First-principles data

Q: What does r2SCAN give for the fluorite-type BaF2 (111) surface?
A: The surface energy σ is 0.35 J/m^2.
When the (111) surface of BaF2 (Fm-3m) is measured, the surface energy is 0.28 J/m² (single crystal, (111) face, low temperature, cleavage).

Q: What does VASP (PBEsol with hybrid band edges) give for ZnTe, doped with 10^18.3 cm⁻³ P and 10^17 cm⁻³ Cl, grown at 625 °C with anion share 0.8?
A: The log₁₀ of the valence-band hole concentration in cm⁻³ is 18.12, the log10 of the solubility limit in cm⁻³ is 17.76 and the chemical potential excess over saturation is 0.197 eV.

Q: What does r2SCAN give for SrTa2O6 in R32, no. 155?
A: The volume per atom is 13.7 Å3/atom.
Experiment gives SrTa2O6 (Pnma) a volume of 13.12 Å³/atom (diffraction).

Task: estimate the r2SCAN+rVV10 result for the Pb2ZnTeO6 (110) surface in Fm-3m, no. 225.
Answer: ionisation potential (IP) with the slab's exchange-correlation functional 6.84 eV and electron affinity calculated with the slab's functional 4.76 eV